- HT-CoLiO2, no spin: r2SCAN meta-GGA volume 8 Å³ per atom [measured: CoLiO2 (R-3m): volume 8.04 Å³/atom (298 K, diffraction)]
- SnZnLa [P63/mmc, No. 194]: r2SCAN meta-GGA shear modulus 45 GPa, Young's modulus 109 GPa
- GeAs [R3m, No. 160]: r2SCAN meta-GGA calculated band gap 0.3 eV [measured: GeAs (monoclinic layered, C2/m): band gap 0.8 eV (single crystal, 77 K, scanning tunnelling spectroscopy)]
- Mo2ScO6 [P42/mnm, No. 136]: r2SCAN meta-GGA volume 11 Å³ per atom
- G-phase Co16Ta6Ge7: r2SCAN+DMFT at 600 K with a fixed double counting magnetic ions' share of the states at the poorer edge of the gap by DMFT, taken as 0 if there is no gap or a wide band sets it 0.00 %, mean lasting moment of the Co atoms by DMFT 0.19 μB
- SnCa2Se4 [Cmmm, No. 65]: G0W0@r2SCAN (with r2SCAN's spin-orbit coupling added) calculated least direct gap by G0W0 with spin-orbit coupling 1.62 eV, calculated excess of the least direct gap over the band gap by G0W0 with spin-orbit coupling 0.00 eV
- rock salt BaSe: derived from the RPA on the volume (on r2SCAN's orbitals) density by the RPA 4.987 g/cm³ [measured: density 5.02 g/cm³ (B1)]
- FeLiGeO4 [Imma, No. 74]: derived from the RPA on the spins' coupling (on r2SCAN+U's orbitals) lead of the best antiparallel order over parallel spins by the RPA 7 meV per magnetic atom
- NbAgCs2S4 [Fddd, No. 70]: HSE06 hybrid DFT calculated least direct gap 3.27 eV
- Al2Te2Se [Imm2]: HSE06 hybrid DFT calculated least direct gap 2.70 eV
- Ag3SbS4 [I-42m, No. 121]: HSE06 hybrid DFT calculated least direct gap 1.31 eV, calculated band gap with spin-orbit coupling 1.28 eV, density 4.83 g/cm³, energy above competing phases 6 meV/atom
- HgRb4S3(001) [Cc, No. 9]: r2SCAN meta-GGA (remark: may be polar) surface energy 0.3 J/m²